PBE0 predicts that AlNbO4 in Pbcn, orthorhombic (ε_biax = +2.4% in the (001) plane) has a theoretical electronic band gap of 4.88 eV.
PBE0@PBE gives Al3PAs2 in Imm2, orthorhombic a theoretical electronic band gap of 2.73 eV.
LDA gives galena (PbS) (remark: doubtful: the gap is so narrow that the bands may be crossed or inverted) a theoretical electronic band gap of 0.04 eV. Experiment gives it a band gap of 0.42 eV (300 K).
PBE0@PBE predicts that SnSi3O8 in Pmmm has a theoretical electronic band gap of 5.82 eV.
HSE06@PBE gives LuGaO3 in P63/mmc, hexagonal (-2.4% (11-20) biaxial strain, out-of-plane dimension fixed) a theoretical electronic band gap of 4.53 eV.
AM05 gives wurtzite BN (+3% (0001) biaxial strain, out-of-plane dimension fixed) a theoretical electronic band gap of 5.20 eV. In the lab, unstrained BN (phase not stated) shows a band gap of 6.0 eV (indirect).
r2SCAN predicts that AuCuGa2O4 in P-6m2 has a theoretical electronic band gap of 0.65 eV.
PBE predicts that Ni2AuCuSn4 in P2/m, monoclinic has a theoretical electronic band gap of 0.00 eV.
HSE06@PBE gives K2GaBO4 in F-43m, cubic (5 GPa) a theoretical electronic band gap of 5.48 eV.
PBE predicts that In4BPAs4 in I4mm, tetragonal has a theoretical electronic band gap of 0.00 eV.
PBEsol predicts that Mg2CdZnO4 in P4/mmm, tetragonal (remark: doubtful: the gap is so narrow that the bands may be crossed or inverted) has a theoretical electronic band gap of 0.14 eV.
PW91 gives a 2D sheet of YI3 (at the lattice parameters of SbI3) a theoretical electronic band gap of 3.00 eV.
r2SCAN predicts that HfTiN2 in Cm, monoclinic has a theoretical electronic band gap of 0.00 eV.
LDA gives V2SiGe in Pmmm a theoretical electronic band gap of 0.00 eV.
WC predicts that HfSiC2 in P3m1, trigonal has a theoretical electronic band gap of 0.95 eV.
GW (G0W0@PBE) predicts that GaInN2 in P3m1, trigonal has a theoretical electronic band gap of 0.95 eV. In experiments on In0.5Ga0.5N (alloy, wurtzite, P63mc), the band gap is 1.75 eV (film, 295 K, optical absorption).
LDA gives Fe7Si4 in P-6m2, hexagonal (at the lattice parameters of Fe7Ge4) a theoretical electronic band gap of 0.00 eV.
r2SCAN gives MoSeTe in P3m1, trigonal (P3m1-ordered, unlike-pair fraction 14%) a theoretical electronic band gap of 0.20 eV.
AM05 gives LaLi2In in Fm-3m, cubic (1 GPa) a theoretical electronic band gap of 0.00 eV.
LDA predicts that MgZnSiGeO6 in R3, rhombohedral (ε_biax = +3% in the (0001) plane) has a theoretical electronic band gap of 2.76 eV.
revPBE predicts that V2TaMoP4 in P-6m2, hexagonal (-3% (0001) biaxial strain, out-of-plane dimension fixed) has a theoretical electronic band gap of 0.00 eV.
r2SCAN+rVV10 predicts that Sc6FeSb2 in P-62m, hexagonal has a theoretical electronic band gap of 0.00 eV.
HSEsol gives In2SbAs in P-4m2 (P-4m2 order with 67% unlike pairs) a theoretical electronic band gap of 0.00 eV. Experiment gives InAs0.50Sb0.50 (alloy, zinc blende, F-43m) a band gap of 0.11 eV (film, 5 K, magneto-infrared transmission).
HSE06 predicts that Ca2ZrTiO6 in Fm-3m, cubic has a theoretical electronic band gap of 4.06 eV.